Simulation summary

r2SCAN+D3(BJ)-ATM gives N on the O site (next to 1 Hf and 2 Zr) in HfZr2TiO8 (C2/m) (on 1 of 24 sublattice sites) (remark: doubtful: it includes the strain energy of another functional's geometry) an energy of substitution of 5.58 eV.
optB88-vdW gives PtSe2Br2 (C2/m) (remark: doubtful) a m_e* of 1.28 mₑ.
DFT-r2SCAN gives Ba5CrN5 (C2/m) a lattice parameter along the a axis of 10.59 Å, a lattice parameter b of 11.73 Å and a unit-cell parameter c of 9.460 Å.
DFT-HSE06 gives N on the C site in Hf4C2SbTe (P-6m2) (on 1 of 8 sublattice sites) an energy of substitution of -0.78 eV.
rigid-ion Morse (force field) predicts that Ba3SiGe2O9 (R-3m) has a Hill-averaged shear modulus G_H of 71.44 GPa, a Young's modulus E in the Hill approximation of 182.1 GPa, a second-order elastic constant C11 of 224.2 GPa, a second-order elastic constant C12 of 90.49 GPa, a second-order elastic constant C13 of 58.03 GPa and a second-order elastic constant C33 of 360.9 GPa.
MACE-MPA-0 (machine-learned potential) predicts that CoPdAs6 (C2/m) has a bulk modulus K of 106 GPa.
r2SCAN+D3(BJ)-ATM predicts that a neutral Sc vacancy (site 1 of 4) in Sc4Al3N7 (Cm) (42-atom cell) has a maximum site-projected spin moment of 0.206 Bohr magnetons.
DFT (LDA) predicts that Ga2Sn2Bi (I4/mmm) has an average DOS within approximately ±0.4 eV of the Fermi level of 0.538 states/eV per atom.
DFT-PBEsol predicts that a neutral Se vacancy (site 6 of 8) in ordered Cd0.875Hg0.125Se (P3m1) (48-atom supercell, referenced to the pure elements) has a ΔE_f of 2.75 eV.
DFT-r2SCAN predicts that Li substituting for Au in Co2AuSi4 (R-3m) (1 in 4) has an average DOS within approximately ±0.4 eV of the Fermi level of 0.369 states/eV per atom.
DFT-r2SCAN gives a neutral Si vacancy (site 1 of 9) in Sn2Si9C (P3m1) (36 atoms per supercell) (remark: doubtful: a label or description may not fit the structure that was computed) an average DOS within approximately ±0.4 eV of the Fermi level of 0.143 states/eV per atom.
DFT-r2SCAN gives LaInO (P4/nmm) a V/N of 23.9 Å^3/atom.
r2SCAN+D3(BJ)-ATM predicts that a (11-20)-oriented Mg2InN surface (R-3m) (film thickness 4.8 Å) has a work function of 4.13 eV.
DFT-HSE06 gives As on the Se site (site 1 of 4) in Sc2GeSe4 (R3m) (on 1 of 16 sublattice sites) a theoretical max. energy gap near E_F of 0.281 eV and a theoretical E_gap (HOMO-LUMO) of 0.000 eV.
DFT-r2SCAN gives a (11-20)-oriented AuCoO2 surface (R-3m) (film thickness 12.9 Å) a work function of 4.93 eV.
Stillinger-Weber (force field) predicts that Cd2Hg4S3Se3 (Cm) has a V/N of 26.5 Å^3/atom.
HISS gives Bi on the Sb site (site 1 of 5) in Ga5Al2As2Sb5 (P1) (on 1 of 10 sublattice sites) a theoretical max. energy gap near E_F of 0.947 eV and a theoretical E_gap (HOMO-LUMO) of 0.947 eV.
DFT-r2SCAN predicts that neutral H at an interstitial site in Ba4SbS2 (P21/m) (28 atoms per supercell) has an average DOS within approximately ±0.4 eV of the Fermi level of 0.455 states/eV per atom.
SOGGA predicts that Co3Zn (P4/mmm) has a lowest zone-center optical phonon frequency (negative if imaginary) of 149.3 cm^-1.
Experiment gives MgO (Fm-3m) a band gap of 7.83 eV (rock salt). DFT-HSE06 predicts that MgO (Fm-3m) has a theoretical band-gap energy of 6.56 eV.
DFT-HSE06 gives Hf2AgS4 (Fd-3m) a bulk modulus K of 83 GPa.
optB88-vdW gives neutral Li at an interstitial site in Tl2PbZrS4 (C2/c) (32 atoms per supercell) a theoretical max. energy gap near E_F of 0.920 eV and a theoretical E_gap (HOMO-LUMO) of 0.000 eV.
DFT-PBEsol gives Nb substituting for In in Ni3In (P63/mmc) (1 in 6) (remark: doubtful) a net spin magnetic moment per cell of 0.000 Bohr magnetons.
DFT-r2SCAN predicts that Sn substituting for In (site 1 of 3) in Ti6TaIn5 (Cmmm) (20% Sn) has an average DOS within approximately ±0.4 eV of the Fermi level of 0.864 states/eV per atom.
revTPSS gives a freestanding sheet of PoHgSe2 (C2/m) (1L nanosheet) a m_e* of 0.32 mₑ.
N12 gives Sc8CoAu5Cu2 (I4/mmm) an average DOS within approximately ±0.4 eV of the Fermi level of 0.866 states/eV per atom and a spin polarisation of the electronic states near the Fermi level of -0.25 %.
DFT-PBEsol predicts that Mn substituting for Ni in LaPdNi3B (P6/mmm) (1 in 18) has an energy of substitution of 0.94 eV.
DFT-HSE06 predicts that a neutral N vacancy (next to 1 Ca, 3 Y and 2 Zr) in CaY3Zr2N6 (C2/m) (36 atoms per supercell) has an average DOS within approximately ±0.4 eV of the Fermi level of 0.149 states/eV per atom.
SevenNet-0 (machine-learned potential) predicts that Ta3WMo (C2/m) (remark: without LO-TO splitting) has a highest optical phonon frequency at Γ of 157 cm^-1.
MS-PBEl gives Ru3CuAl8 (C2/m) a theoretical band-gap energy of 0.00 eV.
PET-MAD-S 1.6 (machine-learned potential) predicts that a (100)-oriented Ti2PtSi2 surface (P4/mbm) (film thickness 9.3 Å) has an E_surf of 2.10 J m-2.
DFT-HSE06 gives a (001)-oriented MnIr4 surface (I4/m) (film thickness 3.8 Å) (remark: not the ground state) a maximum site-projected spin moment of 4.513 Bohr magnetons.